Task: estimate the optB86b-vdW result for ZrAg4 (C2/m).
Answer: N(E) within ~0.4 eV of EF 0.448 states/eV per atom

Task: estimate the r²SCAN+SOC result for HfCu4Zn4 (I4/mmm).
Answer: N(E) within ~0.4 eV of EF 0.314 states/eV per atom

Q: What does r2SCAN give for LuScTa2O8 (P2)?
A: The volume per atom is 12.1 Å^3/atom.

Q: What does r2SCAN give for a neutral Zr interstitial in Zr4Bi3 (I-43d) (28-atom cell)?
A: The N(E) within ~0.4 eV of EF is 0.661 states/eV per atom.

Task: estimate the r2SCAN result for In2Al6SnSb7 (C2) (close pair).
Answer: minimum Sn–Sn separation 4.229 Å

Task: estimate the mBEEF result for neutral antisite zinc on the indium sublattice (Zn(In)) (site 1 of 2) in ZnIn2SnO6 (R3) (40-atom cell, from the pure elements) (remark: doubtful: it includes the strain energy of another functional's geometry).
Answer: E_form 2.55 eV

Q: What does HSE06 give for the neutral oxygen vacancy (V(O)) in Y3ZrO (Pm-3m) (40-atom cell)?
A: The N(E) within ~0.4 eV of EF is 1.018 states/eV per atom.

Q: What does DD-RSH-CAM give for P substituting for As in thortveitite-type Ca2As2O7 (C2/m) (1 in 6)?
A: The calculated width of the largest electronic gap close to EF is 8.347 eV and the calculated E_LUMO − E_HOMO is 8.347 eV.

Q: What does HSE06 give for Ru4Si3Ge (R3)?
A: The density is 8.857 g/cm^3, the average nearest-neighbour interatomic distance is 2.380 Å, the average distance d_avg from Si to the 13 nearest atoms is 2.718 Å and the average distance d_avg from Ge to the 13 nearest atoms is 2.730 Å.

Task: estimate the r2SCAN result for the (11-20) surface of Ti3NbC2N2 (R3m) (7.6 Å film).
Answer: N(E) within ~0.2 eV of EF 0.402 states/eV per atom

Task: estimate the r2SCAN result for Mg2Hg3Te4Se (I-4m2).
Answer: calculated band gap 0.34 eV

Q: What does SevenNet-0 (machine-learned potential) give for Sr2AsBr (I41/amd)?
A: The volume per atom is 33.1 Å^3/atom.

Task: estimate the HSE12s result for the (101) surface of tetragonal YNbO4 (I41/a) (4.7 Å film).
Answer: calculated band gap 5.52 eV
In the lab, bulk YNbO4 (monoclinic fergusonite, C2/c) shows a band gap of 4.55 eV (powder, UV-vis diffuse reflectance).

Q: What does PBEsol give for the (110) surface of Cs2Pt2NiSe4 (Fmmm) (11.3 Å film)?
A: The calculated band gap is 0.00 eV.

Q: What does PBEsol give for a neutral lithium interstitial defect (Li(i)) in Cu2Ti3O8 (C2/m) (26-atom cell, from the pure elements) (remark: not the ground state)?
A: The E_form is -3.19 eV.

Q: What does MACE-MPA-0 (machine-learned potential) give for Y3As2PO12 (C222)?
A: The largest normal-mode wavenumber at the simulation cell's Brillouin-zone center is 1039 1/cm.